Q: What does r2SCAN + SOC give for BaLaCuTeS₂ (Cmcm, no. 63) (remark: The undoped crystal's own electrons and holes change the coefficient by 10 μV/K or more up to 10¹⁸ per cm³ at 900 K, and the second set's often at heavier doping and lower temperature too. Those values hang on the gap, and on giving electrons and holes the same relaxation time. r2SCAN usually makes a gap too narrow. HSE06 gives these bands a gap of 1.60 eV)?
A: The Seebeck coefficient Sa of the undoped material at 900 K is 24 μV K⁻¹.

Q: What does r2SCAN give for the 193Ir Mössbauer effect in Sr₂AgIrO₆ (P1̄, no. 2)?
A: The quadrupolar splitting for Ir is -2.00 mm/s, the main component Vzz of the EFG tensor at Ir is -12.4 ×10²¹ V/m² and the iridium electric field gradient (EFG) asymmetry parameter is 0.56.

Task: estimate the GW (G₀W₀@r2SCAN) result for DyNiBi (F4̄3m, no. 216) (remark: 4f levels left out).
Answer: calculated direct band gap 0.97 eV, calculated band gap with SOC 0.42 eV and calculated smallest same-k valence-to-conduction gap with SOC 0.94 eV

Q: What does r2SCAN+rVV10 give for the 197Au Mössbauer effect in Rb₂AuVS₄ (Fddd, no. 70)?
A: The quadrupolar splitting for Au is -1.55 mm/s, the main component Vzz of the EFG tensor at Au is -14.5 ×10²¹ V/m² and the gold electric field gradient (EFG) asymmetry parameter is 0.12.

Q: What does r2SCAN give for LaIrZn₂ (R3m, no. 160)?
A: The magnitude of the Ir quadrupole coupling constant is 506 MHz and the frequency of the uppermost Ir NQR line is 253 MHz.

Task: estimate the r2SCAN result for RaAuF₆ (P1̄, no. 2).
Answer: main component Vzz of the EFG tensor at Au -25.5 ×10²¹ V/m², gold electric field gradient (EFG) asymmetry parameter 0.09, magnitude of the Au quadrupole coupling constant 337 MHz and frequency of the uppermost Au NQR line 169 MHz

Task: estimate the r2SCAN result for Sr₂PtAgSn₂ (Pmc2₁, no. 26).
Answer: main component Vzz of the EFG tensor at Pt 15.2 ×10²¹ V/m² and platinum electric field gradient (EFG) asymmetry parameter 0.23

Task: estimate the r2SCAN+rVV10 result for BaYAuTe3 (Pnma).
Answer: main component Vzz of the EFG tensor at Au -5.20 ×10²¹ V/m², gold electric field gradient (EFG) asymmetry parameter 0.17, magnitude of the Au quadrupole coupling constant 68.7 MHz and frequency of the uppermost Au NQR line 34.5 MHz

Task: estimate the r2SCAN result for the 197Au Mössbauer spectrum of Mg3AuSn (Pmma).
Answer: quadrupolar splitting for Au 0.44 mm/s, main component Vzz of the EFG tensor at Au 4.01 ×10²¹ V/m² and gold electric field gradient (EFG) asymmetry parameter 0.43

Task: estimate the r2SCAN result for BaH2SiP4O14 (P-1) (at 600 K).
Answer: κL along a 2.6 W/(m K)

Task: estimate the r2SCAN result for CaY₁₂Co₆ (Im3̄, no. 204).
Answer: mean spins by Hirshfeld partitioning (Co) 0.83 μB

Task: estimate the r2SCAN + SOC result for ZrFe₁₀Si₂ (Immm, no. 71).
Answer: magnetic anisotropy constant K 0.17 MJ/m³, magnetic anisotropy energy (MAE) 0.018 meV per magnetic atom, anisotropy field 0.26 T, hardness parameter κ 0.28 and upper limit of the energy product 295 kJ/m³

Q: What does r2SCAN with HSE06 band edges give for Baᵢ in Ba₅Pt₂O₉ (P321, no. 150) (optimal growth conditions for forming the defect) (remark: further charges may be stable)?
A: The formation energy ΔEf with the Fermi level at the center of the bandgap is 5.27 eV.

Task: estimate the r2SCAN result for Ca₂Pd₄P₃ (I4̄m2, no. 119).
Answer: lowest-energy plasmon 14.06 eV and spectral width of the indefinite-permittivity range 0.00 eV

Q: What does r2SCAN+rVV10 give for TlAuPSe2S (C2/m)?
A: The main component Vzz of the EFG tensor at Au is -45.9 ×10²¹ V/m², the gold electric field gradient (EFG) asymmetry parameter is 0.16, the magnitude of the Au quadrupole coupling constant is 608 MHz and the frequency of the uppermost Au NQR line is 305 MHz.

Q: What does r2SCAN+U give for α-titanium(II) oxide?
A: The mean atomic volume is 11.1 Å^3/atom.
In the lab, it shows a volume of 10.80 Å³/atom (diffraction).

Task: estimate the HSE06 + SOC result for p-type transport in half-Heusler TaCoSn.
Answer: Seebeck coefficient at 600 K and a carrier concentration of 1e+18 cm⁻³ 826 μV K⁻¹, Seebeck coefficient at 600 K and a carrier concentration of 1e+19 cm⁻³ 628 μV K⁻¹, Seebeck coefficient at 600 K and a carrier concentration of 1e+20 cm⁻³ 432 μV K⁻¹ and Seebeck coefficient at 600 K and a carrier concentration of 1e+21 cm⁻³ 248 μV K⁻¹

Task: estimate the r2SCAN result for C15 ThOs₂.
Answer: main component Vzz of the EFG tensor at Os -26.7 ×10²¹ V/m², osmium electric field gradient (EFG) asymmetry parameter 0.00, magnitude of the Os quadrupole coupling constant 556 MHz and frequency of the uppermost Os NQR line 278 MHz

Task: estimate the r2SCAN with HSE06 band edges result for Srᵢ in Ba₂SrO₃ (Immm, no. 71) (optimal growth conditions for forming the defect) (remark: further charges may be stable).
Answer: defect formation energy ΔHD,q (q = +2, EF = EV) -1.81 eV and defect formation energy ΔHD,q (q = +1, EF = EV) 1.71 eV

Task: estimate the r2SCAN+rVV10 with HSE06 band edges result for a cubic dysprosium oxide (110)/cubic lead selenide (110) junction (remark: 4f levels left out; this method missed its lab check).
Answer: conduction band step from PbSe to Dy₂O₃ 2.98 eV

Q: What does HSE06 + SOC give for p-type transport in RbSrCl₃ (Pnma, no. 62) (remark: The holes are so heavy that they may hop rather than move in bands, which the calculation assumes)?
A: The highest power factor normalised by the relaxation time at 300 K is 4.6 ×10¹⁰ W/(m K² s), the highest power factor normalised by the relaxation time at 600 K is 6.8 ×10¹⁰ W/(m K² s) and the highest power factor normalised by the relaxation time at 900 K is 7.9 ×10¹⁰ W/(m K² s).

Q: What does r2SCAN+rVV10 give for a sulvanite-type copper tantalum telluride (110)/cubic cesium chloride (110) junction?
A: The interface separation energy is 0.35 J/m².

Q: What does r2SCAN+rVV10 shifted to the HSE06 gap give for Rb₂Cu₃Br₈ (P1̄, no. 2)?
A: The calculated onset energy in excess of the band gap Eg is 0.13 eV, the direct absorption edge (α = 10 μm⁻¹) is 2.37 eV, the coefficient of direct absorption for 589 nm light is 1.6 per μm and the theoretical maximum power conversion efficiency of a 0.5 μm thick solar cell from direct absorption is 19.2 %.

Q: What does r2SCAN with HSE06 band edges give for Pt on Zn's site in ZnInGaO4 (R3m)?
A: The no-phonon line energy for electron trapping by the defect in charge state +2 is 1.59 eV, the structural relaxation energy after a defect of charge +2 captures an electron is 0.99 eV, the mean phonon energy ħω for electron capture at q = +2 is 52 meV and the classical NMP barrier (e⁻ capture, initial charge state +2) is 0.09 eV.

Q: What does HSE06 + SOC give for electrons in BaZnS2 (Pnma)?
A: The maximum PF/τ at 300 K with a Seebeck coefficient of at least 100 μV/K in magnitude is 3.1 ×10¹⁰ W/(m K² s).

Q: What does r2SCAN give for Y11Co4Al9 (Cmmm)?
A: The Weiss temperature θW is 344 K.

Task: estimate the r2SCAN+rVV10 result for a tetragonal tungsten disilicide (001)/cubic indium oxide (100) junction.
Answer: interfacial dipole energy -0.68 eV

Q: What does r2SCAN + SOC give for Mn₂FeCo₂IrAl₂ (P4̄m2, no. 115)?
A: The manganese orbital moment m_orb for S ∥ c is 0.040 μ_B, the iridium orbital moment m_orb for S ∥ c is -0.021 μ_B and the m_orb(Mn) for M ∥ a is 0.042 μ_B.

Task: estimate the HSE06 + SOC result for p-type transport in Cu₂HgGeTe₂S₂ (Fmm2, no. 42).
Answer: maximum PF/τ at 300 K with a Seebeck coefficient of at least 100 μV/K in magnitude 7.4 ×10¹⁰ W/(m K² s)

Task: estimate the r2SCAN with HSE06 band edges result for Nb_Ti in Nd₂Ti₂O₅S₂ (I4/mmm, no. 139) (remark: further charges may be stable; 4f levels left out).
Answer: (+1/0) level relative to the valence band maximum 2.02 eV and (+1/0) level's depth below the conduction band minimum 0.00 eV

Q: What does r2SCAN + SOC give for Ti₅MnSb₂ (I4/mcm, no. 140)?
A: The magnetic anisotropy constant K is 0.084 MJ/m³ and the magnetic anisotropy energy (MAE) is 0.074 meV per magnetic atom.

Task: estimate the r2SCAN + SOC result for VCrC₂ (R3̄m, no. 166).
Answer: orbital moment of V with magnetisation in the [0.50 1 −0.08] direction -0.002 μ_B and orbital moment of Cr with magnetisation in the [0.50 1 −0.08] direction -0.016 μ_B